Cu$_{2}$GaScS$_{4}$ (I-42m), in the Cu$_{2}$GaAlS$_{4}$ lattice
functional: DFT-r2SCAN
wavenumber of the lowest-lying optical phonon at the Brillouin zone centre (negative if imaginary): 57.44 cm^-1
average ε$_{∞}$: 7.556
n$_{∞}$ (orientational average): 2.749

AlB$_{3}$P$_{4}$ (Cm), (010) biaxial strain, ε = +0.8%
functional: DFT-r2SCAN
a-axis length: 11.31 Å
unit cell dimension b: 3.338 Å
unit-cell parameter c: 5.967 Å
mass per unit volume: 2.739 g/cc
mean nearest-neighbor separation: 2.023 Å
shortest bond length from P to its first coordination sphere: 1.949 Å

V$_{2}$RhSi$_{2}$ (P4/mbm)
functional: DFT-PBEsol
wavenumber of the lowest-lying optical phonon at the Brillouin zone centre (negative if imaginary): 122.3 cm^-1
e-ph resistivity at 300 K (I ∥ ab): 66.79 μΩ·cm
phonon-limited electrical resistivity ρ$_{c}$ at 300 K: 69.37 μΩ·cm
electron-phonon interaction constant lambda: 0.356
conduction-electron mean free path at 300 K: 3.127 nm

Rb2CdZnSb2 (P-6m2)
functional: DFT (LDA)
formation energy: -0.36 eV per atom

KRhTe2 (P-3m1)
functional: DFT-PBEsol
electron effective mass: 0.24 mₑ

LaP$_{2}$O$_{4}$I (P4/mmm)
functional: DFT (LDA)
cell volume per atom: 14.6 A^3/atom

C6H4ClNO2 (P1), at 3 GPa
functional: r2SCAN+D3(BJ)
d$_{max}$ from N to its first coordination shell: 1.337 Å
ΔV/V$_{0}$: -12.99 %

NaGaGeS$_{4}$ (I-4)
functional: DFT-r2SCAN
computed E$_{g}$: 3.30 eV

ZrOSe (P4/nmm)
functional: DFT-r2SCAN
remark: without LO-TO splitting
highest phonon wavenumber at q = 0 (without LO–TO splitting): 533 cm^-1

CsAsF4 (C2)
functional: DFT-r2SCAN
cell volume per atom: 21.3 A^3/atom
measured: CsAsF4 (P21): volume = 21.10 Å³/atom (diffraction)

Ta$_{7}$WN$_{8}$ (P-3m1)
functional: DFT-PBEsol
bulk elastic modulus: 361 GPa

In2Al2N3Sb (Cm)
functional: DFT-r2SCAN
formation energy: -0.37 eV per atom